First-principles data

compound & space group & system & theory & remark & result & lab value \\
\hline
CBrN & R3m & fixed CIN cell & HSE06+D3 & - & mean distance to the nearest neighbour 1.365 Å; mean distance from the Br site to its first shell of neighbours 1.780 Å & - \\
gamma-Cu3Sn & - & - & RPA@r²SCAN & - & formation energy -0.02 eV per atom & Cu3Sn (ε): formation enthalpy = -33 kJ/mol (298 K) \\
C10H24P2O4 & C2/m & - & HSE06+BSE & - & binding energy of the lowest direct exciton 2.820 eV & - \\
Ga4SbAs3 & Cm & +1.5% [001] uniaxial strain & HSE & - & calculated smallest direct gap 0.396 eV; energy relative to the unstrained cell 1.910 meV/atom; uniaxial stress, positive in tension 1.688 GPa & GaAs0.75Sb0.25 (alloy, F-43m): band gap = 1.08 eV (film, 300 K, photoemission) \\
In3Al3N4As2 & P3m1 & - & r²SCAN & doubtful & formation energy -0.36 eV per atom & - \\
Ti2Ru7 intermetallic & Fmmm & - & HSE12s & - & calculated band gap 0.00 eV & - \\
triuranium octoxide (U3O8) & Cmmm & C222 starting geometry & PBEsol+U+SOC & - & net magnetic moment 0.13 μB per atom & - \\
Mn2Zr2CSi2 & I4/mmm & - & PBEsol+SOC & - & net magnetic moment 0.26 μB per atom & - \\
beta-manganese pyrovanadate & - & -2.4% biaxial strain in (001), no Poisson relaxation & HSE & - & calculated band gap 2.28 eV & unstrained Mn2V2O7 (beta, monoclinic thortveitite-like, C2/m): band gap = 1.75 eV (powder, UV-vis diffuse reflectance) \\
calcium silver gold phosphide Ca2Ag7AuP4 & Pm & biaxially strained by +2.4% in the (001) plane & HSE & - & calculated band gap 0.00 eV & - \\
LiNbRhGa intermetallic & F-43m & - & MS0 & - & volume 14.0 Å³ per atom & - \\
barium copper cadmium telluride Ba2Cu2Cd2Te5 & P1 & P = 0.5 GPa & HSE & - & volume 31.7 Å³ per atom & - \\